According to LDA, orthorhombic CuAuCaSi2 in #22 has a DOS within ~0.4 eV of EF of 0.318 states/eV per atom.
At the HSE level, Zr3Pb in P63/mmc shows a cell volume per atom of 22.7 Å^3/atom.
According to SCAN, trigonal SnSi5 in #156 has a cell volume per atom of 22.2 Å^3/atom.
According to GFN1-xTB (tight binding), InGa6P7 in I-4m2 has an elastic stiffness c44 of 47.93 GPa, a Poisson's ratio from the Hill-averaged bulk and shear moduli of 0.275, an empirically predicted hardness HV of 5.695 GPa, an aggregate compressional wave velocity VP of 5.580 km/s, a vt (polycrystal) of 3.111 km/s and a Debye temperature ΘD from the average sound velocity of 363.5 K.
According to r²SCAN+D3(BJ), trigonal BaSi2 in #164 has a calculated electronic band gap of 0.00 eV. Experimentally, BaSi2 (orthorhombic) has a band gap of 1.3 eV (polycrystal, resistivity vs temperature).
According to LDA, hexagonal Pt4HfYSi2 in #187 (cell parameters taken from YHfPt4Ga2) has a DOS within ~0.2 eV of EF of 0.184 states/eV per atom.
At the SevenNet-0+D3(BJ) (machine-learned potential) level, SrCaAl2Si2O8F2 in C2 shows a Debye temperature ΘD from the average sound velocity of 585.6 K.
At the PET-OMAD-S (machine-learned potential) level, tetragonal Ga3Sc2La in #123 (biaxial ε∥ = -1.6%, (001) plane) shows a wavenumber of the lowest-lying optical phonon at the Brillouin zone centre (negative if imaginary) of 80.39 cm-1.
At the LDA level, tetragonal Ru3Ti2Ta in #123 shows a formation energy of -0.61 eV atom⁻¹.
According to r²SCAN+D3(BJ)-ATM, cubic TiRaO3 in #221 has a cell volume per atom of 13.2 Å^3/atom.
According to r²SCAN, trigonal Zn2MgSe3 in #156 has a wavenumber of the lowest-lying optical phonon at the Brillouin zone centre (negative if imaginary) of 48.06 cm-1, an average κL at room temperature of 13.39 W/(m K), a lattice contribution to the thermal conductivity normal to the c axis at room temperature of 14.24 W/(m K), a lattice thermal conductivity κL along c at room temperature of 11.68 W/(m K) and a directionally averaged lattice thermal conductivity at room temperature without isotope scattering of 14.18 W/(m K). As measured, Zn2MgSe3 (alloy, P63mc) has a thermal conductivity of 2.287 W/(m K) (295 K, photopyroelectric calorimetry).
According to vdW-DF3-opt2, rhombohedral AuBr3 in #166 has a DOS within ~0.2 eV of EF of 0.498 states/eV per atom and an avg. Fermi velocity vF of 2.464 10⁵ m/s.
According to r²SCAN+SOC, hexagonal ordered Sc2In0.5Al0.5 in #187 has a DOS within ~0.2 eV of EF of 1.258 states/eV per atom.
According to LDA, orthorhombic Li2SiS3 in #36 (at p = 2 GPa) has a cell volume per atom of 17.9 Å^3/atom.
According to PBEsol+SOC, orthorhombic PtNiRu2O8 in #71 has a DOS within ~0.4 eV of EF of 0.558 states/eV per atom, a maximum spin magnetic moment on a single atom of 0.993 Bohr magnetons and a largest absolute orbital contribution to an atom's magnetic moment of 0.064 Bohr magnetons.
At the SevenNet-0 (machine-learned potential) level, orthorhombic Sc3Se2S in #71 (uniaxially strained by +2% along [001], zero transverse strain) shows a strain energy per atom of 2.918 meV atom⁻¹ and a stress along the uniaxial loading direction (positive for tension) of 2.314 GPa.
At the r²SCAN+D3(BJ) level, tetragonal ordered Cs1.5Rb0.5Te in #115 (biaxial ε∥ = +0.75%, (001) plane) shows a strain energy per atom of 0.361 meV atom⁻¹ and a mean in-plane stress σ∥ (positive = tensile) of 0.135 GPa.
According to MACE-MPA-0 (machine-learned potential), GaAl3N2P2 in Pm has a Hill shear modulus of 50.94 GPa, a Young's modulus (Voigt–Reuss–Hill average) of 132.7 GPa, a Poisson's ratio from the Hill-averaged bulk and shear moduli of 0.302, an empirically predicted hardness HV of 7.693 GPa, an aggregate compressional wave velocity VP of 7.368 km/s and a vt (polycrystal) of 3.921 km/s.
At the r²SCAN level, monoclinic In2Ba3As3P in #5 (at p = 3 GPa) shows a wavenumber of the lowest-lying optical phonon at the Brillouin zone centre (negative if imaginary) of 45.03 cm-1.
At the MS1 level, trigonal TlLiS in #156 shows a cell volume per atom of 24.4 Å^3/atom.
At the SOGGA level, orthorhombic LaSi3 in #59 shows a cell volume per atom of 18.7 Å^3/atom.
According to HSE, hexagonal PdTiS2 in #187 has a formation energy of -1.04 eV atom⁻¹.
According to r²SCAN, monoclinic GaIn2AsPSb in #8 has a wavenumber of the lowest-lying optical phonon at the Brillouin zone centre (negative if imaginary) of 50.01 cm-1.
At the PET-OMAD-S (machine-learned potential) level, Hg4Zn2S3Se3 in P3m1 (-2.25% biaxial strain in the (0001) plane, other dimensions held) (remark: without LO-TO splitting) shows a highest phonon wavenumber at q = 0 (without LO–TO splitting) of 333 cm-1.